First-principles data

HfSi₂O₆ (Pbcn) by r2SCAN => density 4.86 g/cm³, cohesive energy per atom 6.89 eV per atom
RbK₃PbGe₃ (P-43n), temperature: 300 by Boltzmann equation in r2SCAN => κl,avg (300 K, phonon BTE, r2SCAN) 0.26 W/m·K, worst-direction phonon thermal conductivity kph at room temperature (Boltzmann transport, r2SCAN) 0.26 W/m·K, lattice thermal conductivity anisotropy ratio κ_max/κ_min at room temperature (BTE, r2SCAN) 1.00, mean phonon Γ/ω (r2SCAN, 300 K) 5.7 %
TiWMoO8 (P21) by HSE06 => calculated smallest direct gap 2.97 eV
AgBiHfTiO₆ (R3) by r2SCAN => modulus of rigidity (G) 58 GPa, Young's modulus 150 GPa
Zn3GaSbTe3 (Pmm2) by r2SCAN+rVV10 => formation enthalpy -0.42 eV per atom
PdPtSi (P-62m) by r2SCAN => net spin moment 0.00 μ_B/atom
MgWO₄ (C2/m) by r2SCAN+U => V/N 13.5 Å³ per atom [observed: MgWO4 (P2/c): volume = 10.98 Å³/atom (diffraction)]
CrHfSbO₆ (P4₂nm) by Boltzmann equation in r2SCAN+U => wave-like tunneling fraction of the lattice thermal conductivity at room temperature from the Boltzmann transport equation with r2SCAN+U 1.73 %, r2SCAN+U BTE mode-averaged phonon linewidth normalized by frequency at room temperature 0.90 %